Computed values

Compound & Space group & System & Method & Result & observed \\
\hline
monoclinic Ga$_6$Te$_4$SeS & No. 8 & 2D sheet, 2 ML & HSE06+D3(BJ) & effective mass of electrons 0.31 m0 & - \\
hexagonal SrNiO3 & P63/mmc & - & LDA & effective mass of electrons 1.23 m0 & - \\
ordered WSe$_{0.5}$Te$_{1.5}$ & - & substitutional As impurity at the Te site ($\mathrm{As_{Te}}$) (site 1 of 3) in a sheet, on 1 of 18 sublattice sites & MACE-MPA-0 (machine-learned potential) & energy of substitution 0.45 eV & - \\
tetragonal MgTl$_2$SiTe$_4$(100) surface & No. 121 & t$_{film}$ = 16.7 Å & TM & CBM depth below vacuum 4.53 eV & - \\
WRh5 & Amm2 & (010) surface, 5.4 Å film & PBEsol & vacuum work function 4.71 eV & - \\
CdZnSe2 & R3m & neutral Zn vacancy (site 2 of 2), 32-atom cell & TASK & calculated largest gap near E$_F$ 2.223 eV; calculated highest occupied to lowest unoccupied eigenvalue gap 0.000 eV & undoped CdZnSe2 (alloy, F-43m): band gap = 2.1 eV (experimental value quoted from Adachi's 2009 compilation) \\
WSb2S & C2/m & - & HSE06 & N(E) within ~0.2 eV of E$_F$ 0.138 states/eV per atom & - \\
hexagonal intermetallic LuRhSn & No. 189 & - & HSE06 & N(E) within ~0.2 eV of E$_F$ 0.444 states/eV per atom & - \\
SrAl2Te4 & - & (100) film, about 12 Å thick (on the ordered crystal's own axes), with S for the outermost Te & r²SCAN & CBM depth below vacuum 3.11 eV & - \\
trigonal intermetallic Hf$_3$Ir$_2$CuAl$_3$ & No. 157 & substitutional Pt impurity at the Ir site ($\mathrm{Pt_{Ir}}$), on 1 of 6 sublattice sites & r²SCAN & N(E) within ~0.4 eV of E$_F$ 0.312 states/eV per atom & - \\
rhombohedral YOCl & No. 166 & substitutional Br impurity at the Cl site ($\mathrm{Br_{Cl}}$), on 1 of 8 sublattice sites & DD-RSH-CAM & calculated largest gap near E$_F$ 7.274 eV; calculated highest occupied to lowest unoccupied eigenvalue gap 7.274 eV & - \\
monoclinic SrCaHfBiO$_6$ & No. 8 & - & r²SCAN & ρ$_{calc}$ 7.131 g cm⁻³; mean nearest-neighbour (NN) spacing 2.153 angstrom; cell length a 10.06 angstrom; lattice parameter b 5.894 angstrom; unit-cell parameter c 5.855 angstrom; β (conventional cell) 124.9 degrees & - \\